Within r2SCAN, Cs2Ba2TiNb2O10 [Amm2] is found to have a calculated energy gap of 2.33 eV.

GaGeS2 [P-3m1] was studied in DD-RSH-CAM with spin-orbit coupling, where its calculated energy gap equals 0.81 eV.

Experiment gives Ca3V2O8 (R3c) an optical gap of 3.5 eV (fundamental absorption boundary, optical absorption). Within GW (G0W0@r²SCAN), Ca3V2O8 [R-3m] is found to have a calculated energy gap of 5.84 eV.

KZn6S6Cl [Pmn21] was studied in HSE06, where its calculated energy gap equals 3.39 eV.

Measurements on Hf3N4 (I-43d) find a band gap of 1.8 eV (at an unstated temperature, by x-ray absorption and emission). Within r2SCAN, Hf3N4 [Pnma] is found to have a calculated energy gap of 1.25 eV.

Within HSE06, spinel MgIn2O4 [Fd-3m] is found to have a calculated energy gap of 3.54 eV.

PrSm2TaO7 [Cmcm] was studied in PBE0 (remark: 4f levels left out), where its calculated energy gap equals 5.87 eV.

TaCoPtZn [F-43m] was studied in r2SCAN, where its calculated energy gap equals 0.00 eV.